{"formula": "Ba3 Sn2", "sg": "P43212, tetragonal", "case": "pH: 7", "xc": "a Pourbaix diagram (r2SCAN+rVV10, with tabulated energies of ions and oxides)", "driving force to decompose in water at pH 7 and 1.23 V [eV per atom]": 5.99, "share of its atoms other than O and H that dissolve or leave as gas at pH 7 and 1.23 V [%]": 60, "volume of the solids with oxygen that it turns into at pH 7 and 1.23 V, over its own": 0.4}
{"formula": "Pd2 Te2 Y5", "sg": "Cmce, orthorhombic", "xc": "r²SCAN", "remark": "the magnetic order is undecided", "largest atomic moment [μB]": 0.07, "magnetisation [T]": 0.02, "size of the spin polarisation at Fermi level [%]": 2}
{"formula": "Ag2 Cd1 S4 Si1", "sg": "I-42m, tetragonal", "xc": "HSEsol", "volume [Å³ per atom]": 22}
{"formula": "Ga2 Mg1 N4 Si1", "sg": "I-42m, tetragonal", "xc": "derived from HSE06, and from the study of self-trapping (r2SCAN+rVV10, with the carrier's self-interaction removed), with any spin-orbit correction", "calculated band gap, with any spin-orbit shift, less the depth of the self-trapped hole's level [eV]": 3.54}
{"formula": "Cr1 Ge2", "sg": "P6222, hexagonal", "xc": "GGA-PBEsol", "mean surface energy of the equilibrium shape [J/m²]": 1.321, "share of the equilibrium shape on its main form of face [%]": 47, "flatness of the equilibrium shape": 1, "elongation of the equilibrium shape": 1.09, "sphericity of the equilibrium shape": 0.96, "formation energy of a 5 nm particle [eV per atom]": 0.136}
{"formula": "PbCN2", "sg": "Pnma", "xc": "r2SCAN+rVV10, without spin-orbit coupling, over all directions", "mean electron mass [electron masses]": 0.51}
{"formula": "Ca6 O1 Sn2", "sg": "Fm-3m, cubic", "xc": "r²SCAN", "density [g/cm³]": 3.45, "energy above competing phases [meV/atom]": 30, "cohesive energy [eV/atom]": 3.66}
{"formula": "Ga1 Mn2 Pt5", "sg": "Cmmm, orthorhombic", "xc": "r²SCAN", "shear modulus [GPa]": 80, "Young's modulus [GPa]": 212}
{"formula": "Ru3 W1(10-10) surface", "sg": "P63/mmc, hexagonal", "xc": "r²SCAN", "surface energy [J/m²]": 2.7}
{"formula": "Ba3 Mg4 Y1", "sg": "P4/mmm, tetragonal", "xc": "r²SCAN", "mean energy of a set of vacancies [eV]": 0.68}
{"formula": "Mg4 N4 Ti1", "sg": "Cmcm, orthorhombic", "xc": "r²SCAN", "net moment [μB per atom]": 0.0}
{"formula": "fluorite calcium fluoride", "xc": "HSE", "net moment [μB per atom]": 0.0}